Calculated properties

- orthorhombic Li3Zr8N12 (Cmmm, #65): r2SCAN shear modulus 106 GPa, Young's modulus 267 GPa
- K5Cu3O4 (Cmcm): r2SCAN+U shear modulus 7 GPa, Young's modulus 20 GPa
- triclinic Cs2Cr2Te3 (P-1, #2): r2SCAN shear modulus 5 GPa, Young's modulus 12 GPa
- LuBiO3 (R3c): r2SCAN shear modulus 31 GPa, Young's modulus 79 GPa
- tetragonal CuCdBeAlTe4 (I-4, #82): r2SCAN+rVV10 shear modulus 25 GPa, Young's modulus 66 GPa
- orthorhombic YBiTeO6 (P2_12_12_1, #19): r2SCAN shear modulus 40 GPa, Young's modulus 104 GPa
- monoclinic Fe5TiO9 (Cc, #9): r2SCAN shear modulus 82 GPa, Young's modulus 217 GPa
- orthorhombic Hf3MoC4 (Cmmm, #65): r2SCAN shear modulus 202 GPa, Young's modulus 485 GPa
- tetragonal CoSc6N4 (I4/mmm, #139): r2SCAN shear modulus 112 GPa, Young's modulus 272 GPa
- Na3Li2CaNbNiAs4 (P1): r2SCAN+rVV10 shear modulus 29 GPa, Young's modulus 73 GPa
- hexagonal ordered W0.75Mo0.25Te2 (P6_3/mmc, #194): r2SCAN+rVV10 shear modulus 32 GPa, Young's modulus 75 GPa
- PdTe2 (Pa-3): r2SCAN shear modulus 24 GPa, Young's modulus 65 GPa
- ZrMoO2F6 (Amm2): r2SCAN+U+rVV10 shear modulus 31.1 GPa, Young's modulus 76.1 GPa
- monoclinic Si2(CN2)N2 (Cc, #9): r2SCAN+rVV10 shear modulus 45 GPa, Young's modulus 109 GPa
- trigonal LiGa3SnP4 (P3m1, #156): r2SCAN+rVV10 shear modulus 32 GPa, Young's modulus 82 GPa
- chalcopyrite CuInSe2 (I-42d, #122): r2SCAN shear modulus 23 GPa, Young's modulus 62 GPa; vs experiment: shear modulus 21.81 GPa (polycrystal, 295 K, from pulse-echo speeds of sound), Young's modulus 68.8 GPa (chalcopyrite, ultrasound)